- ZrMg2GeO6 (space group #146): SevenNet-0 (machine-learned potential) elastic constant C44 63.31 GPa, Hill-averaged Poisson ratio 0.284, vL (polycrystal) 7.062 km/s, transverse elastic wave velocity in the polycrystal 3.877 km/s, Debye temperature (elastic) 578.4 K
- TiMoCo4 (space group R-3m): MACE-MPA-0 (machine-learned potential) elastic constant C44 70.55 GPa, Hill-averaged Poisson ratio 0.309, vL (polycrystal) 5.770 km/s, transverse elastic wave velocity in the polycrystal 3.035 km/s, Debye temperature (elastic) 436.9 K
- ScInAlN3 (space group P3m1): PET-MAD-S 1.6 (machine-learned potential) elastic constant C44 123.4 GPa, Hill-averaged Poisson ratio 0.245, vL (polycrystal) 8.188 km/s, transverse elastic wave velocity in the polycrystal 4.758 km/s, Debye temperature (elastic) 713.4 K
- simple cubic tin: PBE elastic constant C44 3.95 GPa, Hill-averaged Poisson ratio 0.372 [measured: Sn (I41/amd): Poisson's ratio 0.36]